Computed values

Within PBEsol, rhombohedral Ru2CoIrSi8 (R3m) is found to have a density of states within about 0.4 eV of the Fermi level of 0.417 states/eV per atom.
hexagonal Nb4AlC3 (P6_3/mmc) (uniaxial [1-100] strain of +1.5%, laterally clamped) was studied in PBE, where its density of states within about 0.4 eV of the Fermi level equals 0.288 states/eV per atom.
Within r2SCAN+rVV10, trigonal Ga2B4N3P3 (P3m1) is found to have a density of states within about 0.4 eV of the Fermi level of 0.163 states/eV per atom.
Within RPBE, hexagonal TiTa8AlC6 (P-6m2) is found to have a density of states within about 0.4 eV of the Fermi level of 0.453 states/eV per atom, a spin polarisation near the Fermi level of 4.64 % and a largest spin moment on one atom of 0.345 μB.
Within PBE, monoclinic Hf2TaNbC4 (P2/m) is found to have a density of states within about 0.4 eV of the Fermi level of 0.295 states/eV per atom.
Within WC, SrEu (Cmmm) is found to have a density of states within about 0.4 eV of the Fermi level of 2.172 states/eV per atom and a largest spin moment on one atom of 6.926 μB.
Ni (Fm-3m) (spins ferromagnetic) was studied in PBEsol, where its density of states within about 0.4 eV of the Fermi level equals 1.509 states/eV per atom, its spin polarisation near the Fermi level equals -66.25 %, its largest spin moment on one atom equals 0.680 μB, its Drude plasma energy (mean over directions) equals 7.285 eV and its resistivity times mean free path, ρλ (mean over directions) equals 3.917 10⁻¹⁶ Ω m². When Ni (Fm-3m) is measured, the ordered moment is 0.62 μB (for Ni, neutron scattering), the plasma energy is 4.9 eV and the product of resistivity and mean free path is 18.3 10⁻¹⁶ Ω m² (film, 295 K, by Fuchs' model, Fuchs-Sondheimer fit of resistivity against thickness).
monoclinic RuPtIr2Si8 (P2/m) (at 2.5 gigapascals) was studied in RPBE, where its density of states within about 0.4 eV of the Fermi level equals 0.355 states/eV per atom.
Within WC, monoclinic AuAg2Cu2In7 (P2) (biaxially strained by -3% in the (001) plane, cell otherwise fixed) is found to have a density of states within about 0.4 eV of the Fermi level of 0.352 states/eV per atom.
trigonal Al2B4N5As (P-3m1) (cell parameters taken from Al2B4N5P) was studied in PBE+D3(BJ), where its density of states within about 0.4 eV of the Fermi level equals 0.232 states/eV per atom.
Within PBEsol, trigonal Ga5AlN5P (P3m1) (at 16 gigapascals) is found to have a density of states within about 0.4 eV of the Fermi level of 0.065 states/eV per atom.
Within LDA, MnO (I-4m2) (+0.75% biaxial strain in the (001) plane) (remark: doubtful: the average over energy may be far from the value at the Fermi level itself, and can even change the other way) is found to have a density of states within about 0.4 eV of the Fermi level of 0.103 states/eV per atom.
Within PBE, MnSe2 (Fd-3m) is found to have a density of states within about 0.4 eV of the Fermi level of 0.371 states/eV per atom, a spin polarisation near the Fermi level of -4.29 %, a shear modulus (Hill average) of 16.22 GPa, a Young's modulus (Hill average) of 41.76 GPa, an elastic constant C11 of 51.47 GPa and an elastic constant C12 of 23.25 GPa.
Within r2SCAN+rVV10, Sr3Hf2RuO9 (P4/mmm) (on the lattice of Sr3Ti2RuO9) is found to have a density of states within about 0.4 eV of the Fermi level of 0.115 states/eV per atom, a spin polarisation near the Fermi level of -71.11 % and a largest spin moment on one atom of 1.450 μB.
Within PBE+D3(BJ), orthorhombic CdTe5 (Pmna) (uniaxial strain ε = -0.5% along [010]) is found to have a density of states within about 0.4 eV of the Fermi level of 0.513 states/eV per atom and a uniaxial stress, positive in tension of -0.384 GPa.
Within PBE, MnPd (Pm-3m) is found to have a density of states within about 0.4 eV of the Fermi level of 0.587 states/eV per atom and a largest spin moment on one atom of 3.598 μB. Experimentally, MnPd (P4/mmm) has an ordered moment of 4.4 μB (for Mn, neutron diffraction).
Within PBEsol, monoclinic W3Mo2Si10 (C2/m) (uniaxial [010] strain of +3%, laterally clamped) is found to have a density of states within about 0.4 eV of the Fermi level of 0.133 states/eV per atom, an energy relative to the unstrained cell of 15.15 meV/atom and a uniaxial stress, positive in tension of 11.89 GPa.
Within PBEsol, orthorhombic TiNiSi (Pnma) is found to have a density of states within about 0.4 eV of the Fermi level of 0.527 states/eV per atom.
hexagonal WMo2SnSe8 (P-6m2) (cell parameters taken from WMo2VSe8) was studied in PBE+D3(BJ), where its density of states within about 0.4 eV of the Fermi level equals 0.193 states/eV per atom.
Within r2SCAN, trigonal Ti2MoCN2 (P-3m1) (uniaxial strain ε = +1.6% along [1-100]) is found to have a density of states within about 0.4 eV of the Fermi level of 0.393 states/eV per atom, an energy relative to the unstrained cell of 3.188 meV/atom and a uniaxial stress, positive in tension of 6.684 GPa.
Within SCAN, hexagonal NbW3Te8 (P-6m2) (remark: doubtful) is found to have a density of states within about 0.4 eV of the Fermi level of 0.264 states/eV per atom.
Within PBE, rhombohedral CoNiSi4 (R-3m) is found to have a density of states within about 0.4 eV of the Fermi level of 0.227 states/eV per atom.
orthorhombic Mo10Ge3Si3 (Fmm2) was studied in PBE, where its density of states within about 0.4 eV of the Fermi level equals 0.648 states/eV per atom.
Within r2SCAN, trigonal Sc2Ge2Te5 (P3m1) (P3m1 site ordering, fraction of unlike pairs = 36%) is found to have a density of states within about 0.4 eV of the Fermi level of 0.203 states/eV per atom.
trigonal HfTi2W3N6 (P3m1) (-2% equibiaxial strain in (0001)) was studied in vdW-DF, where its density of states within about 0.4 eV of the Fermi level equals 0.357 states/eV per atom.
orthorhombic Ta3CN2 (Imm2) was studied in PBE, where its density of states within about 0.4 eV of the Fermi level equals 0.230 states/eV per atom.
Within PBE, trigonal Li18Ga5Si3 (P3m1) is found to have a density of states within about 0.4 eV of the Fermi level of 0.297 states/eV per atom.
Within PBE, orthorhombic ZrTi7N4 (Amm2) is found to have a density of states within about 0.4 eV of the Fermi level of 0.534 states/eV per atom.
Within revTPSS, MnP-type PtSi is found to have a density of states within about 0.4 eV of the Fermi level of 0.255 states/eV per atom.
Within revPBE, pyrochlore Cd2Re2O7 is found to have a density of states within about 0.4 eV of the Fermi level of 0.558 states/eV per atom, a spin polarisation near the Fermi level of -5.16 % and a largest spin moment on one atom of 0.309 μB.
Co2Ni3Si10 (Immm) (-3% uniaxial strain along [100]) was studied in PBEsol (remark: doubtful: the average over energy may be far from the value at the Fermi level itself, and can even change the other way), where its density of states within about 0.4 eV of the Fermi level equals 0.166 states/eV per atom.
orthorhombic SrNiO2 (Cmcm) ((001)-layered antiferromagnetic order) was studied in PBEsol, where its density of states within about 0.4 eV of the Fermi level equals 0.455 states/eV per atom, its largest spin moment on one atom equals 0.084 μB and its energy relative to the ferromagnetic start equals 13.71 meV per Ni atom.